Calculated properties

formula & symmetry & functional & average volume per atom [Å³/atom] & experiment \\
\hline
Y-Co compound YCo$_3$ & Pmmn, #59 & DFT-r2SCAN & 16.4 & YCo3 (R-3m): volume 14.79 Å³/atom (diffraction) \\
Sr$_4$CoRuO$_8$ (strontium cobalt ruthenium oxide) & Cmmm, #65 & r²SCAN+U & 13.7 & - \\
PuNi3-type PrNi$_3$ & - & DFT-r2SCAN & 15.0 & - \\
Sc-Zn-Sn compound ScZn$_2$Sn & P4/mmm, #123 & DFT-r2SCAN & 18.2 & - \\
antifluorite Rb$_2$S & - & r²SCAN+rVV10 & 38.1 & volume 37.31 Å³/atom (diffraction) \\
CsTiP2S8 & Cc & r²SCAN+rVV10 & 26.8 & volume 26.80 Å³/atom (220 K, diffraction) \\
BaIr12B6 & R-3m & DFT-r2SCAN & 13.2 & - \\
Pd$_6$BiTe (palladium bismuth telluride) & P4/mmm, #123 & DFT-r2SCAN & 17.1 & - \\
SrHf(PO4)2 & P-3 & DFT-r2SCAN & 13.7 & - \\
NaH2Cl3 & P21/m & r²SCAN+rVV10 & 20.1 & - \\
AgCrO$_4$ (silver chromium oxide) & P2$_1$/c, #14 & r²SCAN+rVV10 & 13.2 & - \\
Cs$_3$AuF$_6$ (cesium gold fluoride) & P4/mnc, #128 & DFT-r2SCAN & 22.5 & - \\